DFT results

| Crystal | Space group | Case | experiment | Functional | Remark | Result |
|---|---|---|---|---|---|---|
| Pd8Li | I4/mmm | - | - | GFN1-xTB (tight binding) | without LO-TO splitting | maximum zone-center phonon frequency (no LO-TO splitting) 273 cm^-1 |
| K₄OBr₂ | I4/mmm, no. 139 | +3% [110] uniaxial strain | unstrained K4OBr2 (I4/mmm): a = 5.145, c = 16.527 Å (structure determination) | r2SCAN meta-GGA | - | a-axis lattice constant 5.192 angstrom; c-axis lattice parameter 16.46 angstrom; mass density 2.488 g/cm^3; mean nearest-neighbor separation 2.783 angstrom; minimum first-shell distance around Br 3.321 angstrom; maximum first-shell Br–neighbour separation r_max 3.753 angstrom |
| SnGeSi₆ | I4̄, no. 82 | (100) biaxial strain, ε = -1.2% | - | TASK | - | m_e* 0.27 m_0 |
| C₇H₅NO₅ | P1̄, no. 2 | (100) biaxial strain, ε = -0.8% | - | rVV10 | doubtful | m_e* 3.32 m_0 |
| CdSnZn₂O₄ | Pmm2, no. 25 | - | - | HSE06 hybrid DFT | doubtful: it includes the strain energy of another functional's geometry | ΔE_f -1.03 eV per atom |
| CaRuPb₂O₆ | R3, no. 146 | ordering with R3 symmetry, 43% of pairs unlike | - | r2SCAN meta-GGA | - | ΔE_f -1.57 eV per atom |
| Zr₂GeP₃ | P4̄m2, no. 115 | - | - | DFT (PBEsol) | - | lowest optical-branch frequency at the BZ center (negative for an imaginary mode) 80.50 cm^-1 |
| Li2BaSiO4 | I-42m | - | - | DFT (PBEsol) | - | shear modulus (VRH average) 38.13 GPa; E_Hill 100.5 GPa; c11 147.6 GPa; c12 76.03 GPa; c13 61.70 GPa |
| SrMg3SiN4 | Cm | - | SrMg3SiN4 (I41/a): volume 12.40 Å³/atom (293 K, diffraction) | MS-PBEl | - | V/N 12.8 Å³ per atom |
| MnIr₂Al₄ | R3̄m, no. 166 | - | - | SOGGA | - | V/N 14.6 Å³ per atom |
| HfTi2N2 | Immm | - | - | vdW-DF3-opt1 | - | ΔE_f -1.76 eV per atom |
| TiHf₂NbO₈ | Cm, no. 8 | +1.2% [001] uniaxial strain | - | r2SCAN meta-GGA | - | maximum first-shell Nb–neighbour separation r_max 2.068 angstrom; average transverse strain -0.413 % |
| Nb₅Pt₃ | P4̄m2, no. 115 | - | - | DFT (PBEsol) | - | V/N 16.5 Å³ per atom |
| InGaP₂ | P3m1, no. 156 | - | Ga0.5In0.5P (alloy, F-43m): band gap 1.85 eV (direct) | mBJ | - | calculated min. direct gap 1.600 eV |
| Ga4AlInN6 | Cmmm | +0.8% uniaxial strain along [001] | - | r2SCAN meta-GGA | without LO-TO splitting | maximum zone-center phonon frequency (no LO-TO splitting) 700 cm^-1 |
| Ba₂Sr₄N₃H₃ | C2/m, no. 12 | (010) biaxial strain, ε = +1% | - | r2SCAN meta-GGA | - | V/N 21.0 Å³ per atom |